{"compound": "alpha-Zr2N2S", "method": "the RPA on the volume (on PBEsol's orbitals)", "equilibrium volume V0 within the random phase approximation (RPA) [Å³/atom]": 14.46, "measured": "volume = 14.43 Å³/atom (diffraction)"}
{"compound": "cubic Rb2SiH6", "space_group": "Fm-3m", "method": "HSE06", "calculated energy band gap [eV]": 3.17}
{"compound": "chalcopyrite AgGaS2", "space_group": "I-42d", "method": "r2SCAN+rVV10", "average volume per atom [Å³/atom]": 21.2, "measured": "volume = 21.30 Å³/atom (diffraction)"}
{"compound": "hexagonal Ba2CdO2S", "space_group": "P63mc", "method": "r2SCAN", "net magnetization [Bohr magnetons per atom]": 0.00}
{"compound": "Mn3Se4", "space_group": "C2/m", "method": "r2SCAN", "formation enthalpy [eV per atom]": -0.80}
{"compound": "orthorhombic Li2CdO2", "space_group": "Fdd2", "method": "HSE06", "calculated minimum direct energy gap [eV]": 3.24, "crystal density [g/cm^3]": 4.82}
{"compound": "tetragonal Na2PdH6", "space_group": "P42/mnm", "method": "r2SCAN", "crystal density [g/cm^3]": 2.48, "energy above the lowest-energy combination of other phases [meV atom⁻¹]": 108, "cohesive energy Ec [eV per atom]": 2.39}
{"compound": "tetragonal BaBiO2Cl", "space_group": "P4/mmm", "method": "r2SCAN+rVV10", "calculated energy band gap [eV]": 1.65, "measured": "BaBiO2Cl (Cmcm): band gap = 3.71 eV (powder, UV-vis diffuse reflectance)"}
{"compound": "orthorhombic RbReN3Cl5", "space_group": "Immm", "method": "r2SCAN+rVV10", "net magnetization [Bohr magnetons per atom]": 0.00}
{"compound": "triclinic manganese(III) oxide hydroxide", "space_group": "P1", "method": "r2SCAN+U", "crystal density [g/cm^3]": 4.29, "energy above the lowest-energy combination of other phases [meV atom⁻¹]": 35, "measured": "MnO(OH) (monoclinic, P21/c): density = 4.3 g/cm³ (298 K)"}
{"compound": "tetragonal Be4BN", "space_group": "P4/mmm", "method": "r2SCAN", "formation enthalpy [eV per atom]": -0.32}
{"compound": "monoclinic palladium diselenide", "space_group": "C2/m", "method": "r2SCAN+rVV10", "net magnetization [Bohr magnetons per atom]": 0.00}